Within r2SCAN+rVV10, Re2P [No. 62] is found to have a volume per atom of 13.6 Å^3/atom. Measurements on it find a volume of 13.62 Å³/atom (diffraction).
Within optB86b-vdW, ZnBr2 [I41/acd] is found to have a volume per atom of 28.8 Å^3/atom. In the lab, it shows a volume of 29.42 Å³/atom (diffraction).
Cu3Mg(OH)6Cl2 [P-3m1] was studied in vdW-DF3-opt2, where its volume per atom equals 10.7 Å^3/atom. In experiments on it, the volume is 10.88 Å³/atom (293 K, diffraction).
K4Ge(P2S6)2 [No. 15] was studied in BLYP (remark: it relaxed far from the starting structure), where its volume per atom equals 34.4 Å^3/atom. In the lab, it shows a volume of 25.91 Å³/atom (293 K, diffraction).
Within r2SCAN, dysprosium arsenide (DyAs) [No. 225] is found to have a volume per atom of 24.4 Å^3/atom. As measured, DyAs (Fm-3m) has a volume of 24.14 Å³/atom (diffraction).
Ba3Bi2TeO9 [No. 165] was studied in r2SCAN, where its volume per atom equals 16.5 Å^3/atom. Experiment gives it a volume of 16.41 Å³/atom (diffraction).
beta-ruthenium tetraphosphide [No. 2] was studied in HSE06, where its volume per atom equals 15.4 Å^3/atom. Experiment gives it a volume of 15.44 Å³/atom (diffraction).
cubic perovskite calcium zirconate was studied in PBE, where its volume per atom equals 14.2 Å^3/atom. Experimentally, it has a volume of 12.99 Å³/atom (diffraction).
CsDyZnTe3 [No. 63] was studied in vdW-DF2, where its volume per atom equals 39.6 Å^3/atom. Experiment gives CsDyZnTe3 (Cmcm) a volume of 35.46 Å³/atom (153 K, diffraction).
monticellite (CaMgSiO4) [Pnma] was studied in revPBE+D3, where its volume per atom equals 12.2 Å^3/atom. Experimentally, it has a volume of 12.24 Å³/atom (diffraction).
Within PBE, Heusler Ni2TiGa [Fm-3m] is found to have a volume per atom of 12.8 Å^3/atom. Experimentally, Ni2TiGa (Fm-3m) has a volume of 12.71 Å³/atom (diffraction).
cryolite-type potassium hexafluoroyttrate [No. 14] was studied in LAK, where its volume per atom equals 18.1 Å^3/atom.
NaCl-type potassium iodide was studied in HSEsol, where its volume per atom equals 43.3 Å^3/atom. In the lab, it shows a volume of 43.78 Å³/atom (diffraction).
Within PET-OMat (a learned potential that was trained on PBE), at its own relaxed structure and not DFT's, calomel (mercurous chloride) is found to have a volume per atom of 31.2 Å^3/atom. In experiments on it, the volume is 27.35 Å³/atom (diffraction).
Within r2SCAN+U, tetragonal cerium vanadate [No. 141] is found to have a volume per atom of 14.8 Å^3/atom. In experiments on CeVO4 (I41/amd), the volume is 14.83 Å³/atom (diffraction).
sphalerite (zinc sulfide) was studied in vdW-DF-cx, where its volume per atom equals 19.4 Å^3/atom. Measurements on it find a volume of 19.84 Å³/atom (diffraction).